Calculated properties

1. hafnium sulfide (HfS₂) [R3̄m], uniaxially strained by -0.5% along [0001]: evGW0@PBEsol (remark: doubtful: the step to a band edge, which was taken from another method's bands, may not hold here) calculated band gap 2.01 eV [measured: unstrained HfS2 (1T, CdI2-type, P-3m1): band gap = 1.99 eV (300 K, optical absorption)]
2. ordered Be₂Zn₀.₅Cd₀.₅Se₃ [P1]: HSE06 atomic volume 19.6 Å^3/atom
3. lanthanum silver gold silicide (La₂Ag₃AuSi₄) [C222], P = 4.5 GPa: r2SCAN+SOC density of states within about 0.2 eV of the Fermi energy 0.231 states/eV per atom
4. tungsten phosphide (W₂P₃) [P6̄m2]: rev-vdW-DF2 density of states within about 0.2 eV of the Fermi energy 0.247 states/eV per atom